First-principles data

Zn$_2$Sn$_2$P$_2$BiSb (space group P1) by DFT-HSE06 → theoretical E$_g$ 0.61 eV
barium hexafluoroplumbate (space group R$\bar{3}$) by DFT-PBEsol → atomic volume 15.0 Å^3/atom [measured: BaPbF6 (R-3m): volume = 15.08 Å³/atom (diffraction)]
SrAg$_2$GaS$_4$ (space group I$\bar{4}$2m), (100) surface, 10.1 Å film by HISS (remark: doubtful: the cells may differ in a second way, such as a distortion that only some of them made, so their differences needn't come from the stated change) → electronic DOS in a window of about ±0.2 eV centered on the Fermi energy 0.328 states/eV per atom
PdCuAl$_2$ (space group P4/mmm), neutral point defect Cu$_{Pd}$, 32-atom cell, from the pure elements by r2SCAN+SOC → energy of formation 1.46 eV
ZrSc$_2$Ir$_6$Co$_3$ (space group C2/m) by DFT (LDA) → electronic DOS in a window of about ±0.4 eV centered on the Fermi energy 1.279 states/eV per atom, spin polarization near E$_F$ -19.89 %, largest on-site spin moment 0.595 μ_B
SrZn2F6 (space group P-31m), (11-20) surface, 8.0 Å film by HISS (remark: doubtful: it includes the strain energy of another functional's geometry) → surface energy σ 0.56 J m-2
TaMo$_3$Rh$_2$Co$_2$ (space group Fmm2) by DFT-r2SCAN → electronic DOS in a window of about ±0.4 eV centered on the Fermi energy 0.750 states/eV per atom, G$_{Hill}$ 105.4 GPa, Young's modulus E in the Hill approximation 280.0 GPa, Γ-point frequency of the computational cell's topmost phonon branch 260.3 cm^-1, ΔE$_{mix}$ vs. Pmmm Mo$_2$RhCo and Pmmm Ta$_2$RhCo -8.238 meV per atom, Poisson's ratio (Hill) 0.328
Sr$_4$RhAg$_2$, (110) slab, about 13 Å thick (on the ordered crystal's own axes), with Ba for the outermost Sr by DFT-PBEsol → WF 2.41 eV
Zr$_4$ZnIn (space group C2/m), (110) surface, 7.2 Å film by DFT-HSE06 → WF 3.87 eV
TiCr2 (space group Fd-3m), Hf substituting for Ti, 1 in 8 by DFT-HSE06 → energy of substitution 0.33 eV
GdPtP (space group P-6m2), (11-20) surface, 4.1 Å film by PBEsol+SOC → electronic DOS in a window of about ±0.2 eV centered on the Fermi energy 0.690 states/eV per atom, largest on-site spin moment 6.712 μ_B, largest single-atom μ$_{orb}$ (magnitude) 0.099 μ_B
Rh2CoAl3 (space group P4/mmm), neutral Rh-on-Co antisite, 24-atom cell by DFT-r2SCAN → electronic DOS in a window of about ±0.4 eV centered on the Fermi energy 0.231 states/eV per atom, spin polarization near E$_F$ 28.18 %, total spin magnetic moment of the cell 1.552 μ_B, largest on-site spin moment 0.802 μ_B